Simulation summary

We ran r²SCAN+rVV10 on zirconium tetrachloride (ZrCl4) (space group #29) and found that its density is 2.85 g cm⁻³, its E_compound − E_competing phases is -430 meV/atom and its cohesive energy of the solid is 4.41 eV per atom. When ZrCl4 (P2/c) is measured, the cohesive energy is 4.28 eV per atom (heats of formation). When ZrCl4 (monoclinic, P2/c) is measured, the density is 2.803 g/cm³ (288 K).
We ran our DFT code (PBEsol) on Si: silicon with 2 P added and 3 Si removed, in charge state +1, structure fa2a34 and found that its relative energy (starting structure = 0) is -0.81 eV.
We ran drift-diffusion with the PBEsol/HSE06 barrier on the high-k/metal gate stack of TiN, 2.75 nm HfO2 and 0.4 nm interfacial SiO2 with 2 Al at the cap plane, 3 atom(s) missing from the O plane and 4 missing from the contact plane and found that its Vth is 0.912 V and its Q_ch/q is 0.000245 10¹²/cm².
When BiSr2I2 (space group #164) is calculated with rev-vdW-DF2, the magnetization M is 0.00 Bohr magnetons per atom.
When the (103) surface of CsPd2P2 (space group I4/mmm) is calculated with DFT-PBE (remark: perhaps lowered by a distortion), the E_surf is 0.37 J/m².
When the (001) surface plane of Rh2LaSi2 (space group #139) (different surface termination) is calculated with r²SCAN+rVV10, the E_surf is 1.67 J/m².
We ran DFT-PBE on the (0001) surface plane of Sn2Au7Cs4 (space group #166) and found that its E_vac − E_F is 2.26 eV.
We ran HSE06+D3 on cadmium aluminum selenide (CdAl2Se4) (space group #121) and found that its magnetization M is 0.00 Bohr magnetons per atom.
We ran DFT-HSE06 on TaO5As (space group #85) and found that its computed energy gap is 5.29 eV.
When barium hydroxybromide (Ba(OH)Br) (space group #62) is calculated with r²SCAN+rVV10, the density is 4.60 g cm⁻³, the E_compound − E_competing phases is -41 meV/atom and the cohesive energy of the solid is 4.46 eV per atom.
When Pd4As3Se5 (space group #146) is calculated with DFT-r2SCAN, the density is 7.40 g cm⁻³, the E_compound − E_competing phases is 15 meV/atom, the cohesive energy of the solid is 3.49 eV per atom and the DOS at E_F is 0.44 per eV per atom.
We ran PBEsol ΔSCF on MgYSi4N7 (space group #173) and found that its Stokes shift of the Ce³⁺ emission is 0.57 eV.
When AlNaK2P2 (space group #72) is calculated with a calculation of Eu²⁺'s light (r²SCAN+U ΔSCF and a learned potential's force constants), the luminescence bandwidth of divalent europium at room temperature is 180 meV.
We ran DFT-r2SCAN on AgPtPd (space group #44) and found that its volume is 15.7 Å³ per atom.
We ran HSE06, with the vacuum from r²SCAN+rVV10 on the (001) surface plane of ZnHgGeS4 (space group #82) and found that its HSE06-calculated ionization energy (IE) is 6.66 eV and its EA (HSE06, most stable surface) is 4.17 eV.
When Pb4Rh4Ra3 (space group #139) is calculated with DFT-PBE, the magnetization M is 0.00 Bohr magnetons per atom.
We ran VASP (PBEsol) on Si with 5×10¹⁶ cm⁻³ Bi at −0.3% strain and found that its BE is 44.5 meV, its r_rms is 2.59 nm and its freeze-out temp. is 127 K.
We ran DFT-r2SCAN on Rb2ZnO2 (space group Ibam) and found that its volume is 18.9 Å³ per atom. Measurements on Rb2ZnO2 (P21/c) find a volume of 21.15 Å³/atom (diffraction).
We ran our DFT code (PBE) on Pt/Ag(111), 100 °C, 100 Pa (remark: counted from water less hydrogen) and found that its ΔE_O is 0.88 eV.
When SnSe, doped with 10^19.3 cm⁻³ Tl, grown at 300 °C with anion share 1 is calculated with VASP (PBEsol), the log₁₀ of the hole density in cm⁻³ is 19.61, the E_A − E_V is 0.00121 eV and the supersaturation in energy terms is -0.419 eV.
When 1.15 µm of AlGaAsP, doped to 1e15 cm⁻³ is calculated with DFT-PBEsol, the formation energy with respect to the binary compounds is 24.0 meV/atom.
We ran VASP (PBEsol with hybrid band edges) on GaSe:Be (N_Be = 10^16.5 cm⁻³, T_growth = 900 °C, anion share = 1) and found that its log₁₀ of the hole density in cm⁻³ is 13.04, its log₁₀ of the concentration of compensating charges in cm⁻³ is 16.55 and its supersaturation in energy terms is -0.491 eV.
We ran r²SCAN+rVV10 on HfLi2I6 (space group #148) and found that its magnetization M is 0.00 Bohr magnetons per atom.
When the (0001) surface plane of magnesium orthotellurate (Mg3TeO6) (space group #146) is calculated with DFT-r2SCAN, the E_surf is 1.05 J/m².